CS2 (Cmce, No. 64) by PET-OMAD-S+D3(BJ) (machine-learned potential) (remark: doubtful: it relaxed to a cell whose proportions differ from the given one's by over 8%) → mean atomic volume 22.6 Å³ per atom
TiSiO4 (Cmmm), at 10 GPa by PET-OMAD-S (machine-learned potential) → average lattice thermal conductivity at 300 K 36.32 W/mK, directionally averaged lattice thermal conductivity at 300 K without isotope scattering 36.77 W/mK
Au3Cd2 (I4/mmm, No. 139), on the lattice of Au3Ag2 by r2SCAN+SOC → density of states within about 0.2 eV of the Fermi energy 0.278 states/eV per atom
MgZnO2 (P4/mmm, No. 123), at 10 GPa by DD-r2SCANH → calculated smallest direct gap 6.364 eV [experimental value: MgZnO2 (alloy, P63mc): band gap = 4.5 eV (film)]